| formula | space group | case | method | remark | result | expt. |
|---|---|---|---|---|---|---|
| Sb2AgTe4 | P3m1, #156 | - | DFT-HSE06 | - | D(E) averaged from about 0.2 eV below to about 0.2 eV above EF 0.366 states/eV per atom | - |
| Na3PS4 | Pmn21, #31 | - | DFT-r2SCAN | - | calculated energy band gap 3.30 eV | Na3PS4 (P-421c): band gap = 4.05 eV (powder, UV-vis diffuse reflectance) |
| Sc2InS | R3m, #160 | [0001]–[1-100] shear strain: +1.12% | DFT-PBEsol | - | D(E) averaged from about 0.2 eV below to about 0.2 eV above EF 0.547 states/eV per atom; Fermi-surface average of vF 3.601 10⁵ m/s; total energy per atom referenced to zero strain 0.434 meV/atom; shear stress component 0.618 GPa | - |
| C20H17ClN2O4 | P1, #1 | 1.5 GPa | rVV10 | doubtful | orientationally averaged effective hole mass (harmonic average) 2.823 m₀ | - |
| NiSbSe4 | C2/m, #12 | 2 GPa | r2SCAN+rVV10 | - | average volume per atom 21.4 Å³/atom | - |
| PdTe5 | C2/m | - | DFT-PBEsol | - | density 7.494 g cm⁻³; average nearest-neighbor distance 2.856 Å; lattice parameter along the a axis 7.378 Å; b-axis length 4.105 Å; unit-cell edge length c 10.89 Å; β angle of the conventional unit cell 91.52 ° | - |
| SrPb5Te6 | C2/m | - | DFT-HSE06 | - | lattice parameter along the a axis 8.026 Å; b-axis length 13.90 Å; unit-cell edge length c 8.025 Å; density 7.431 g cm⁻³; average nearest-neighbor distance 3.253 Å; β angle of the conventional unit cell 109.5 ° | - |
| Y3CuO6 | P-1, #2 | - | DFT-PBEsol | - | average volume per atom 12.6 Å³/atom | - |
| RbCuMnTe2 | I-4m2, #119 | uniaxial strain ∥ [001]: -2.4% | DFT (LDA) | - | net spin moment 1.00 μB/atom | - |
| CoPtPdSi3 | P4mm | at 10 GPa | AM05 | - | calculated energy band gap 0.00 eV | - |
| Co3Ag2Cu2 | Cm, #8 | - | DFT-PBEsol | - | average volume per atom 12.6 Å³/atom | - |
| Ni2FeGaN | P4/mmm, #123 | - | DFT (LDA) | doubtful: it includes the strain energy of another functional's geometry | ΔEf -0.35 eV/atom | - |